Simulation summary

According to hybrid DFT (HSE06), MgK₂ZnH₄F₂ in I4/mmm, #139 has a theoretical density of 2.727 g/cm3, an average nearest-neighbour interatomic distance of 2.034 Å, a unit-cell parameter a of 5.426 Å, a unit-cell edge length c of 8.685 Å, an average distance between F and its 2 nearest neighbours of 2.171 Å and an average distance between H and its 2 nearest neighbours of 1.918 Å.
According to DFT (r2SCAN), MnGaSn intermetallic in I4mm, #107 has a unit-cell parameter a of 3.519 Å, a unit-cell edge length c of 8.941 Å, a theoretical density of 7.301 g/cm3, an average nearest-neighbour interatomic distance of 2.826 Å, a shortest Ga–neighbor distance in the first coordination shell of 2.811 Å and a longest Ga–neighbour distance in the first coordination sphere of 2.967 Å.
At the DFT (r2SCAN) level, MoPd₂Zn intermetallic in I4/mmm, #139 shows an average DOS within approximately ±0.4 eV of the Fermi level of 0.946 states/eV per atom, a VRH shear modulus G of 57.27 GPa, an E_Hill of 157.0 GPa, an ω_max(Γ) of the simulation cell of 241.4 cm⁻¹ and a VRH Poisson's ratio of 0.370.
At the r2SCAN+SOC level, BaSrPdMg intermetallic in R3m, #160 shows a calculated band gap of 0.00 eV.
At the DFT (LDA) level, Mo2RhAl in Pmmm shows a formation energy of -0.25 eV atom⁻¹.
At the HSE12s level, HfIrRhIn intermetallic in I-4m2, #119 shows an average DOS within approximately ±0.2 eV of the Fermi level of 0.195 states/eV per atom and a mean magnitude of the group velocity on the Fermi surface of 9.479 10⁵ m/s.
According to DFT (LDA), Pt2Cu3Ag3 in Fmmm has an average DOS within approximately ±0.4 eV of the Fermi level of 0.383 states/eV per atom.
At the hybrid DFT (HSE06) level, ZnGa3 in I4/mmm (remark: doubtful: it includes the strain energy of another functional's geometry) shows a formation energy of 0.08 eV atom⁻¹.
At the DFT-PBEsol level, Hf₃TaIn₈ intermetallic in I4/mmm, #139 shows a bulk modulus of 87 GPa.
According to TASK, the magnesium cadmium oxide MgCdO₂ in Pmmn, #59 has a hole effective mass (harmonic mean over directions) of 1.268 m0.
According to rVV10, As₃PS₆ in Pm, #6 has a VRH shear modulus G of 12.60 GPa, an E_Hill of 32.85 GPa and a VRH Poisson's ratio of 0.304.
According to PET-OMAD-S (machine-learned potential), the calcium lanthanum aluminum silicide CaLaAl₂Si₂ in P-3m1, #164 has a formation energy of -0.48 eV atom⁻¹.
According to DFT (r2SCAN), CaPdBi intermetallic in F-43m, #216 (remark: without LO-TO splitting) has a maximum zone-center phonon frequency (no LO-TO splitting) of 186 cm⁻¹.
At the rMS-RPBEl level, Cs₂H₂SSe in P1, #1 (remark: doubtful) shows a mean atomic volume of 38.5 Å³/atom.
In the lab, unstrained In (I4/mmm) shows a volume of 25.49 Å³/atom (diffraction). At the vdW-DF2 level, bct indium metal (uniaxial strain ∥ [110]: -0.8%) shows a mean atomic volume of 34.5 Å³/atom.
At the DFT-PBEsol level, Hg₄SiGe₃Te₄ in P3m1, #156 (-2.25% biaxial strain parallel to (0001), zero out-of-plane strain) shows a lowest zone-center optical phonon frequency (negative if imaginary) of 45.04 cm⁻¹.
According to OFR2, Al2WMo in Fm-3m has a calculated band gap of 0.00 eV.
In experiments on Mg2GeO4 (Fd-3m), the volume is 10.01 Å³/atom (diffraction). According to DFT-PBEsol, Mg2GeO4 in Imma has a mean atomic volume of 10.3 Å³/atom.
At the DFT-PBEsol level, Sr2BiTaO6 in Fm-3m shows a formation energy of -2.49 eV atom⁻¹.
According to DFT (LDA), the zirconium nickel oxide Zr₃NiO in Cmcm, #63 has a calculated band gap of 0.00 eV.
At the optB86b-vdW level, Ta₄TeSe₇ in P3m1, #156 shows an average DOS within approximately ±0.4 eV of the Fermi level of 0.515 states/eV per atom.
At the MACE-MPA-0 (machine-learned potential) level, MgCuAl4 in C2/m shows a lowest zone-center optical phonon frequency (negative if imaginary) of 48.53 cm⁻¹.
At the hybrid DFT (HSE06) level, MnSiO3 in R-3 shows a calculated band gap of 5.28 eV.
According to r2SCAN+rVV10, Sr₂Si₃Al₅ in P-4m2, #115 (with the lattice vectors of Sr₂Ga₃Al₅) (remark: doubtful) has an average DOS within approximately ±0.2 eV of the Fermi level of 0.370 states/eV per atom.